DFT results

LDA run on In₄AsN₃ (P4̄3m), -1.5% [001] uniaxial strain finished: volume = 17.8 Å³ per atom
SCAN run on Ga₃Al (P4/mmm) finished: volume = 17.0 Å³ per atom
rev-vdW-DF2 run on InGaS2 (I4/mcm), started as P4/ncc finished: volume = 23.1 Å³ per atom
PBE run on CaGa₂P₂ (P6₃/mmc), +2.4% (0001) biaxial strain finished: volume = 22.2 Å³ per atom
PBEsol run on cubic SrTiO₃, -0.8% [111] uniaxial strain finished: volume = 11.8 Å³ per atom [experimental value: unstrained SrTiO3 (Pm-3m): volume = 11.85 Å³/atom (diffraction)]
PBE+U run on Eu₂Zn₅Si₃ (P4mm) finished: volume = 19.0 Å³ per atom
PBE run on SnGe₃Te₄ (Cmmm) finished: volume = 28.3 Å³ per atom
RPBE run on Na3As-type Na₃Sb finished: volume = 31.1 Å³ per atom [experimental value: volume = 29.48 Å³/atom (diffraction)]